Calculated properties

According to GW (G0W0 from PBE), AlPO4 (space group I-4) has a theoretical energy band gap of 8.97 eV. As measured, AlPO4 (phase not stated) has an optical gap of 8.1 eV. At the HSE06@PBE level, a sheet of WSSe shows a theoretical energy band gap of 2.39 eV. According to DFT-PBEsol, ZrFeN2Cl (space group F222, no. 22) (remark: doubtful) has a mean density of states in a window of roughly ±0.4 eV centred on EF of 0.441 states/eV per atom. According to DFT-r2SCAN, CrB-type molybdenum monoboride has a mean atomic volume of 10.3 Å³/atom. In experiments on MoB (I41/amd), the volume is 10.23 Å³/atom (diffraction). At the SCAN level, ordered Ga0.5Al0.5P (space group R3m, no. 160) (remark: doubtful: it includes the strain energy of another functional's geometry) shows a formation enthalpy of -0.61 eV/atom. At the MACE-MPA-0+D3(BJ) (machine-learned potential) level, lutetium orthotantalate (LuTaO4) (space group P-4m2, no. 115) shows a mean atomic volume of 10.9 Å³/atom. As measured, LuTaO4 (P2/c) has a volume of 11.92 Å³/atom (diffraction). At the PET-OMat-S (machine-learned potential) level, TiWAl2 (space group P4/mmm) shows a lowest zone-center optical phonon frequency (negative if imaginary) of 100.2 cm⁻¹. At the DFT-PBEsol level, Au3Ca3SbPAs (space group P-6, no. 174) shows a formation enthalpy of -0.81 eV/atom.